Calculated properties

| formula | symmetry | case | functional | remark | result | expt. |
|---|---|---|---|---|---|---|
| orthorhombic InGa2As3 | Imm2 | at 0.5 GPa | DFT-PBEsol | - | V/N 24.2 Å3/atom | - |
| tetragonal LiPt6Cd | P4/mmm | - | DFT-r2SCAN | - | formation enthalpy -0.34 eV per atom | - |
| tetragonal CdPbS2 | P4/mmm | - | DFT-r2SCAN | - | theoretical E_gap 0.00 eV | - |
| orthorhombic WMoO6 | Amm2 | -1.5% strain applied along the [010] axis | DFT-PBE | doubtful | hole effective mass mh* harmonically averaged over directions 1.639 m_e | - |
| monoclinic zirconium tetrachloride (ZrCl4) | P2/c | shear strain of +3.6% between the [001] and [010] directions | DFT (LDA) | - | strain energy 1.247 meV atom⁻¹; shear stress 0.441 GPa | - |
| Ge4SSe2Te | Pm | +1% biaxial strain in the (001) plane, other dimensions held | HSE06@PBE | - | theoretical smallest direct gap 1.174 eV | - |
| CsCl-type AlRu | - | using the TiRu cell parameters | MS2 | - | D(E) averaged from about 0.2 eV below to about 0.2 eV above EF 0.868 states/eV per atom; mean Fermi velocity ⟨vF⟩ 5.105 10⁵ m/s | - |
| cubic Al3GaN4 | Pm-3m | at 4 GPa | DFT-PBEsol | without LO-TO splitting | highest optical phonon frequency at Γ 689 cm^-1 | - |
| wurtzite boron phosphide | P63mc | - | optB88-vdW | - | V/N 11.8 Å3/atom | BP (F-43m): volume 11.77 Å³/atom (diffraction) |
| indium(I) iodide (InI) | - | freestanding sheet | HSE06@PBE | - | theoretical smallest direct gap 2.719 eV | - |
| GeIn2Te4 | - | freestanding sheet, isotropic in-plane strain of +0.75% | DFT-r2SCAN | - | average nearest-neighbor distance ⟨dNN⟩ 2.918 Å; thickness t measured between outermost atomic centres 10.29 Å; min. In–1NN distance 2.875 Å; maximum distance from In to its first-shell neighbors 3.197 Å | - |
| orthorhombic SnHfO4 | Cmmm | using the SnGeO4 cell parameters | DFT-PBEsol | - | static dielectric constant 16.4 | - |
| monoclinic HfZr2CN2 | C2/c | - | PET-OMAD-S (machine-learned potential) | - | formation enthalpy -1.69 eV per atom | - |
| SiGe | R-3m | -1% biaxial strain in the (0001) plane | PBE0@PBE | - | theoretical E_gap 1.47 eV | Si0.5Ge0.5 (alloy, amorphous): optical gap 1.43 eV (film, hydrogenated a-Si,Ge:H, about 50 at.% Ge, magnetron sputtered, Tauc plot) |
| monoclinic Ag3Cu5O4 | Cm | - | DFT-PBEsol | - | min. Ag–1NN distance 2.075 Å; maximum distance from Ag to its first-shell neighbors 2.122 Å | - |
| orthorhombic Mo3Ru5 | Pmm2 | +1.5% isotropic strain within the (001) plane | DFT-r2SCAN | - | maximum distance from Mo to its first-shell neighbors 2.831 Å; (001) out-of-plane strain -1.250 % | - |
| open-framework silicon (Si24) | Cmcm | under biaxial strain of +3% in the (100) plane, other dimensions fixed | HSE06@PBE | - | theoretical E_gap 1.08 eV | unstrained Si (Si24, orthorhombic, Cmcm): band gap 1.3 eV (direct, approximate value) |
| ScSb3Te6 | - | freestanding sheet | DFT-PBE | - | formation enthalpy -0.39 eV per atom | - |
| rhombohedral Sn3SiS8 | R-3m | - | DFT (LDA) | - | V/N 21.3 Å3/atom | - |
| trigonal YScAlN3 | P3m1 | - | AM05 | doubtful: the gap is so narrow that the bands may be inverted | hole effective mass mh* harmonically averaged over directions 0.417 m_e | - |
| HfZrO4 | P-4m2 | +0.75% biaxial strain in the (001) plane | DFT-PBEsol | - | theoretical smallest direct gap 4.202 eV | - |
| cubic germanium antimonide (GeSb) | Fm-3m | using the SnSb cell parameters | PET-OMat-S (machine-learned potential) | - | bulk elastic modulus 24 GPa | - |
| rhombohedral cesium germanium iodide (CsGeI3) | R3m | +1% isotropic strain within the (11-20) plane | DFT-PBEsol | - | lattice parameter a 8.318 Å; unit-cell parameter c 10.61 Å; crystal density 4.633 g/cc; average nearest-neighbor distance ⟨dNN⟩ 3.032 Å; min. I–1NN distance 2.761 Å; maximum distance from I to its first-shell neighbors 2.766 Å | unstrained CsGeI3 (R3m): a = 8.358, c = 10.61 Å (293 K, diffraction) |
| tetragonal CoNi2Sn6 | I4/mmm | -0.8% isotropic strain within the (001) plane | TPSS | - | D(E) averaged from about 0.2 eV below to about 0.2 eV above EF 0.388 states/eV per atom | - |